According to PET-OMAD-S (machine-learned potential), Hf3ZnP (Cmcm) has an elastic-constant Debye temperature TD of 271.7 K.
At the r2SCAN level, Pt2In3 (P-3m1, trigonal) shows a V/N of 20.2 Å^3/atom.
According to r2SCAN, PdSnS (Pca21, orthorhombic) has an elastic-constant Debye temperature TD of 325.4 K.
At the HSE06 level, the (100) surface of Ca4BiTe2Br (I4/mmm) (9.4 Å film) shows a γ_surf of 0.33 J/m2.
In experiments on undoped BiTaO4 (P-1), the band gap is 2.77 eV (powder, UV-visible diffuse reflectance). At the HISS level, Ga substituting for Ta (site 1 of 2) in BiTaO4 (P-1) (1 in 4) (remark: doubtful: the cell isn't fully relaxed) shows a calculated max. energy gap near EF of 2.329 eV and a calculated energy of the lowest unoccupied state relative to the highest occupied state of 2.329 eV.
According to PBEsol, the (1 0 0) face of Pd13Ni2 (P-1, triclinic) (9.3 Å film) has a magnetization M of 0.41 μB/atom.
At the MACE-MPA-0 (machine-learned potential) level, ZrFe2Al (Immm, orthorhombic) shows a shear modulus (VRH average) of 80.74 GPa, a modulus of elasticity (Hill average) of 201.4 GPa, a second-order elastic constant C11 of 227.8 GPa, a second-order elastic constant C12 of 85.10 GPa, a second-order elastic constant C44 of 87.69 GPa and a VRH Poisson's ratio of 0.247.
At the r2SCAN level, the point defect Vac_La^{×} (next to 1 La, 12 Ni and 3 Y) in La3YNi8 (Cm, monoclinic) (36-atom cell) shows a DOS within ~0.4 eV of EF of 0.678 states/eV per atom.